First-principles data

Calculations on rhombohedral VB2 (#166) (-1.6% uniaxial strain along [0001]) with HSE06 hybrid DFT yield a density of states within about 0.2 eV of the Fermi level of 0.121 states/eV per atom, an energy relative to the unstrained cell of 3.999 meV/atom and a uniaxial stress, positive in tension of -10.37 GPa.
With r²SCAN+D3(BJ), we obtain for tetragonal HgBr (#139) (remark: without LO-TO splitting) a top optical phonon of 210 cm-1. Experiment gives HgBr (I4/mmm) a highest zone-centre phonon of 221 cm⁻¹ (tetragonal, Raman spectroscopy).
With r2SCAN meta-GGA, we obtain for InBi (F-43m) (remark: doubtful: two programs disagree under PBEsol) a mean lattice thermal conductivity at 300 K of 9.264 W/(m K) and a mean lattice thermal conductivity at 300 K with a single isotope of each element of 9.271 W/(m K). In the lab, InBi (P4/nmm) shows a thermal conductivity of 0.011 W/(cm K).
Calculations on HfRuCoGa (F-43m) with r2SCAN meta-GGA (remark: without LO-TO splitting) yield a top optical phonon of 230 cm-1.